First-principles data

crystal & space group & system & functional & remark & result & lab value \\
\hline
AgCuSn & P3m1 & on the lattice of AgCuAl & DFT-LDA & - & density of states within about 0.2 eV of the Fermi level 0.231 states/eV per atom & - \\
MoTiCN & P3m1 & lattice parameters set to ZrMoCN values & DFT-LDA & - & density of states within about 0.2 eV of the Fermi level 0.566 states/eV per atom; mean Fermi velocity 2.691 10⁵ m/s & - \\
tin lead silicide Sn$_{2}$PbSi & Pmm2 & - & PW91 & doubtful & density of states within about 0.2 eV of the Fermi level 0.123 states/eV per atom & - \\
ordered Ta$_{0.5}$Nb$_{0.5}$C & P-6m2 & - & DFT (PBE) & - & density of states within about 0.2 eV of the Fermi level 0.413 states/eV per atom; mean Fermi velocity 6.403 10⁵ m/s & - \\
V2H & C2/m & +3% biaxial strain in the (001) plane, other dimensions held & DFT (PBE) & - & density of states within about 0.2 eV of the Fermi level 0.771 states/eV per atom; mean Fermi velocity 3.159 10⁵ m/s; energy relative to the unstrained cell 20.11 meV/atom; mean in-plane stress, positive in tension 11.01 GPa & - \\
Co-Ni-Cu-Zn compound Co$_{3}$NiCu$_{3}$Zn & P-6m2 & P = 2 GPa & DFT (PBEsol) & - & density of states within about 0.2 eV of the Fermi level 0.805 states/eV per atom; spin polarisation near the Fermi level -52.51 %; largest spin moment on one atom 1.518 μB & - \\
ordered HfBr$_{1.5}$Cl$_{1.5}$ & Cm & -2% biaxial strain parallel to (001) & PBE+D3(BJ) & - & density of states within about 0.2 eV of the Fermi level 0.645 states/eV per atom; energy relative to the unstrained cell 6.082 meV/atom; mean in-plane stress, positive in tension -1.849 GPa & - \\
VN & P63/mmc & - & revPBE & - & density of states within about 0.2 eV of the Fermi level 0.462 states/eV per atom; mean Fermi velocity 2.757 10⁵ m/s & - \\
B2 RuV & - & - & DFT (PBE) & - & density of states within about 0.2 eV of the Fermi level 1.615 states/eV per atom & - \\
CsCl-type iron rhodium & - & - & DFT (PBE) & - & density of states within about 0.2 eV of the Fermi level 0.980 states/eV per atom; mean Fermi velocity 3.002 10⁵ m/s; spin polarisation near the Fermi level -80.13 %; shear modulus (Hill average) 78.62 GPa; Young's modulus (Hill average) 208.0 GPa; elastic constant C11 259.4 GPa & Young's modulus 170 GPa (measured Young's modulus) \\
Cu-Ni-Sn compound Cu$_{5}$NiSn$_{2}$ & Pmm2 & - & r2SCAN meta-GGA & - & density of states within about 0.2 eV of the Fermi level 0.327 states/eV per atom & - \\
Ti$_{2}$CN & P4/mmm & lattice parameters set to Zr$_{2}$CN values & r2SCAN meta-GGA & - & density of states within about 0.2 eV of the Fermi level 0.434 states/eV per atom; mean Fermi velocity 4.763 10⁵ m/s & - \\
In7Ga & Cmmm & - & WC & - & density of states within about 0.2 eV of the Fermi level 0.458 states/eV per atom & - \\
Hf4WSi5 & R-3m & at 12 GPa & PW91 & - & density of states within about 0.2 eV of the Fermi level 0.310 states/eV per atom & - \\
silver indium selenide & R-3m & uniaxial ε_[1-100] = +2.4%, ε$_{⊥}$ = 0 & DFT (PBEsol) & - & density of states within about 0.2 eV of the Fermi level 0.361 states/eV per atom; mean Fermi velocity 4.658 10⁵ m/s; energy relative to the unstrained cell 3.938 meV/atom; uniaxial stress, positive in tension 2.456 GPa & - \\
AuSn4 & Ccce & on the lattice of NiSn4 & DFT (PBE) & doubtful & density of states within about 0.2 eV of the Fermi level 0.373 states/eV per atom & - \\
ordered Hf$_{0.25}$Ti$_{0.75}$N & Cmmm & - & DFT (PBE) & - & density of states within about 0.2 eV of the Fermi level 0.428 states/eV per atom & - \\
MoHfCSi & R3m & - & DFT-LDA & - & density of states within about 0.2 eV of the Fermi level 0.444 states/eV per atom; mean Fermi velocity 3.602 10⁵ m/s & - \\
GePb$_{4}$ & R-3m & - & PBE+SOC & - & density of states within about 0.2 eV of the Fermi level 0.195 states/eV per atom & - \\
Ni$_{3}$CoGe$_{2}$Si$_{2}$ & Pm & +1% biaxial strain parallel to (001) & r2SCAN meta-GGA & - & density of states within about 0.2 eV of the Fermi level 0.268 states/eV per atom & - \\
ruthenium platinum nickel germanide RuPtNi$_{2}$Ge$_{4}$ & Pm & +1.5% biaxial strain parallel to (010) & DFT-LDA & - & density of states within about 0.2 eV of the Fermi level 0.303 states/eV per atom; mean in-plane stress, positive in tension 3.043 GPa & - \\
Hf-Pt compound Hf$_{3}$Pt & P6$_{3}$/mmc & P = 5 GPa & rSCAN & - & density of states within about 0.2 eV of the Fermi level 0.904 states/eV per atom & - \\
Ga$_{2}$OTeI$_{2}$ & Pmm2 & - & r2SCAN meta-GGA & - & density of states within about 0.2 eV of the Fermi level 0.124 states/eV per atom & - \\
barium iron hafnium oxide BaFe$_{2}$HfO$_{6}$ & P4/mmm & - & r2SCAN meta-GGA & - & density of states within about 0.2 eV of the Fermi level 0.435 states/eV per atom; spin polarisation near the Fermi level -61.64 %; largest spin moment on one atom 3.193 μB & - \\
ordered CdSe$_{0.75}$S$_{0.25}$ & Pm-3m & +2% biaxial strain parallel to (001) & DFT (PBEsol) & doubtful & density of states within about 0.2 eV of the Fermi level 0.155 states/eV per atom & - \\
chromium tungsten nitride CrWN$_{2}$ & P-6m2 & - & r²SCAN+rVV10 & - & density of states within about 0.2 eV of the Fermi level 0.634 states/eV per atom; mean Fermi velocity 2.280 10⁵ m/s; spin polarisation near the Fermi level 82.76 %; largest spin moment on one atom 1.690 μB & - \\
ordered Ta$_{0.75}$Nb$_{0.25}$Ir & I4/mmm & - & DFT (PBE) & - & density of states within about 0.2 eV of the Fermi level 0.777 states/eV per atom & - \\
TiHf2Si6 & C222 & - & DFT-LDA & - & density of states within about 0.2 eV of the Fermi level 0.385 states/eV per atom & - \\
body-centered cubic nickel & - & - & DFT (PBE) & - & density of states within about 0.2 eV of the Fermi level 1.661 states/eV per atom; mean Fermi velocity 2.668 10⁵ m/s; spin polarisation near the Fermi level -64.67 %; largest spin moment on one atom 0.541 μB & Ni (fcc, Fm-3m): ordered moment 0.6 μB (for Ni, 0 K, neutron diffraction) \\
MoSiC$_{2}$ & P3m1 & +1.5% strain applied along the [0001] axis & DFT-LDA & - & density of states within about 0.2 eV of the Fermi level 0.292 states/eV per atom; mean Fermi velocity 3.747 10⁵ m/s; energy relative to the unstrained cell 2.908 meV/atom; uniaxial stress, positive in tension 5.978 GPa & - \\
NiAs-type aluminum arsenide & - & - & DFT (PBE) & - & density of states within about 0.2 eV of the Fermi level 0.200 states/eV per atom; mean Fermi velocity 6.849 10⁵ m/s & - \\
PtTaS$_{2}$Se$_{2}$ & P-3m1 & +1% biaxial strain parallel to (0001) & DFT (PBE) & - & density of states within about 0.2 eV of the Fermi level 0.347 states/eV per atom & - \\